Computed values

Within HSE06, Sc₂GaInN₄ in No. 160 (in the unit cell of InGaAl₂N₄) is found to have a calculated direct band gap of 2.966 eV.

Within rigid-ion Morse (force field), magnesium orthogermanate in No. 121 (remark: doubtful: it relaxed to a cell whose proportions differ from the given one's by over 8%) is found to have a bulk modulus K of 85 GPa. When Mg2GeO4 (phase not stated) is measured, the bulk modulus is 179 GPa.

Within r²SCAN, Al₂GaIn₃Sb₆ in No. 25 is found to have a longitudinal sound speed in the polycrystalline material of 4.062 km s⁻¹, a polycrystalline shear wave velocity of 2.296 km s⁻¹ and a θD from the mean sound velocity of 239.2 K.

Within PBEsol, GaRh₇ in No. 225 is found to have an electronic DOS in a window of about ±0.2 eV centered on the Fermi energy of 1.023 states/eV per atom, a Voigt–Reuss–Hill shear modulus of 145.1 GPa, a Hill-averaged Young's modulus of 369.9 GPa, a c11 of 405.7 GPa, a c12 of 208.1 GPa and a c44 of 187.7 GPa.

Within r²SCAN, Sn₂CdPb₃Te₆ in No. 38 is found to have an electronic DOS in a window of about ±0.4 eV centered on the Fermi energy of 0.101 states/eV per atom.

Ta4NbW5 in P4/mmm was studied in r²SCAN, where its calculated band gap Eg equals 0.00 eV.

Within optPBE-vdW, Cs2RbKCl4 in P2/m (remark: doubtful) is found to have a hole effective mass (harmonic mean over directions) of 2.030 m_e.

Within PET-OMat-S (machine-learned potential), Ni₃Sr₂ in No. 164 is found to have a Voigt–Reuss–Hill shear modulus of 18.94 GPa, a Hill-averaged Young's modulus of 49.86 GPa, a c11 of 114.5 GPa, a c12 of 41.61 GPa, a c13 of 13.18 GPa and a c33 of 66.29 GPa.

Bi₂In₆Ca₃Sb in No. 12 was studied in SOGGA, where its average volume per atom equals 26.2 Å³/atom.

zirconium trisulfide in No. 11 (-3.6% equibiaxial strain in (001)) was studied in rev-vdW-DF2, where its calculated band gap Eg equals 0.50 eV. In the lab, unstrained ZrS3 (ZrSe3 type, P21/m) shows an optical gap of 2.2 eV (optical absorption).

Within PBEsol, rock-salt SnSe in Fm-3m is found to have an average volume per atom of 26.3 Å³/atom. As measured, SnSe (Fm-3m) has a volume of 27.27 Å³/atom (diffraction).

CaHgNi4 in F-43m was studied in PBEsol, where its c44 equals 70.46 GPa, its maximum spin magnetic moment on a single atom equals 0.055 μ_B, its ν (Hill average) equals 0.298, its longitudinal sound speed in the polycrystalline material equals 4.819 km s⁻¹, its polycrystalline shear wave velocity equals 2.586 km s⁻¹ and its θD from the mean sound velocity equals 358.0 K.

Ta2O5 in Pmmn (+0.8% biaxial strain in the (100) plane) was studied in r2SCAN+rVV10, where its average volume per atom equals 13.9 Å³/atom. As measured, unstrained Ta2O5 (Pmmm) has a volume of 12.73 Å³/atom (diffraction).

SnPbSSe in No. 10 (+0.8% equibiaxial strain in (010)) was studied in PBEsol, where its average volume per atom equals 26.2 Å³/atom.

Within rVV10, SrO4 in P2/m is found to have a formation energy of -1.14 eV per atom.

PdNi₂V in No. 123 was studied in PBEsol+SOC, where its magnetic moment equals 0.28 Bohr magnetons per atom.

Cu₄YLa in No. 216 (in the unit cell of LaYRu₄) was studied in PBEsol, where its mean nearest-neighbor separation equals 2.794 angstrom and its ⟨dNN⟩ (Cu site, 6-fold coordination) equals 2.664 angstrom.

Zn₂TiSb in No. 119 was studied in HSE06, where its calculated band gap Eg equals 0.00 eV.

Within PBEsol, HfP2 in P6/mmm is found to have an average volume per atom of 15.7 Å³/atom.

TiTa3V2N6 in R32 (on the lattice of TiTa3Nb2N6) was studied in optB86b-vdW, where its electronic DOS in a window of about ±0.4 eV centered on the Fermi energy equals 0.394 states/eV per atom.

B₄PAsSb₂ in No. 121 (+1.5% equibiaxial strain in (001)) was studied in LDA, where its average volume per atom equals 15.2 Å³/atom.

Mg2In2O5 in R3m (-1.5% uniaxial strain along [0001]) was studied in HSE06, where its calculated band gap Eg equals 2.85 eV.

TiNbTaC3 in Imm2 was studied in PBEsol, where its crystal density equals 9.305 g cm⁻³, its mean nearest-neighbor separation equals 2.182 angstrom, its cell parameter a equals 3.112 angstrom, its b-axis length equals 4.397 angstrom, its c lattice constant equals 9.331 angstrom and its ⟨dNN⟩ (Nb site, 6-fold coordination) equals 2.212 angstrom.

Within PET-MAD-S 1.6 (machine-learned potential), Pt₃Zr₅ in No. 115 is found to have a Voigt–Reuss–Hill shear modulus of 34.07 GPa, a Hill-averaged Young's modulus of 94.00 GPa, a c11 of 185.0 GPa, a c12 of 91.98 GPa, a c13 of 96.45 GPa and a c33 of 241.6 GPa.